{"formula": "Pt2Pd2GeSn", "sg": "Pmmm", "xc": "DFT-r2SCAN", "lattice parameter a [Å]": 3.984, "cell parameter along the b axis [Å]": 3.991, "cell parameter along the c axis [Å]": 6.766}
{"formula": "Cl2 Hf1 N2 Zr1", "sg": "R3m, #160", "case": "2D slab, layer count 2", "xc": "PBE+D3(BJ)", "electron affinity [eV]": 4.56}
{"formula": "hexagonal PtPb (10-10) surface", "case": "film 11.2 angstroms in thickness", "xc": "DFT-PBE", "density of states within about 0.2 eV of the Fermi energy [states/eV per atom]": 0.456}
{"formula": "Pt1 Te1", "sg": "R-3m, #166", "xc": "SevenNet-l3i5 (machine-learned potential)", "cell volume per atom [A^3/atom]": 23.7, "expt.": "volume 22.65 Å³/atom (diffraction)"}
{"formula": "Co1 Ge2 Ni1 (0 1 0) surface", "sg": "Pmn2_1, #31", "case": "film 5.3 angstroms in thickness", "xc": "DFT (LDA)", "theoretical energy band gap [eV]": 0.00}
{"formula": "trisilicon tetranitride", "case": "thin (0001)-oriented layer, thickness ~7 Å, Sb replacing the outermost N atoms", "xc": "DFT-r2SCAN", "electron affinity [eV]": 3.63}
{"formula": "beta-nickel diarsenide (0 1 0) surface", "case": "film 8.6 angstroms in thickness", "xc": "DFT-r2SCAN", "density of states within about 0.2 eV of the Fermi energy [states/eV per atom]": 0.443}
{"formula": "C54 titanium disilicide", "xc": "DFT (LDA)", "remark": "doubtful: it includes the strain energy of another functional's geometry", "formation energy from the elements [eV/atom]": -0.65, "expt.": "formation enthalpy -42.9 kcal/mol (orthorhombic)"}